Simulation summary

Formula	Space group	Theory	Volume [A^3/atom]	experimental value
MgCuGa₂	P4₂/mnm, No. 136	r2SCAN	17.2	-
Ti₃O₅	Cmcm, No. 63	r2SCAN+U	11.7	volume = 10.77 Å³/atom (diffraction)
Ba₃Al₆Si₂O₁₆	P1, No. 1	r2SCAN	15.1	-
MgCd₂P₂	P3m1, No. 156	r2SCAN+rVV10	21.9	-
RaNiO₃	R-3m, No. 166	r2SCAN+U	13.4	-
Sr₄In₃Ga₄Al₃Ge₁₃	P-43n, No. 218	r2SCAN	23.6	-
Mg₃Ga₂P₄	Pbam, No. 55	r2SCAN	20.4	-
Na₃Au₅S₄	Ccce, No. 68	r2SCAN	23.1	-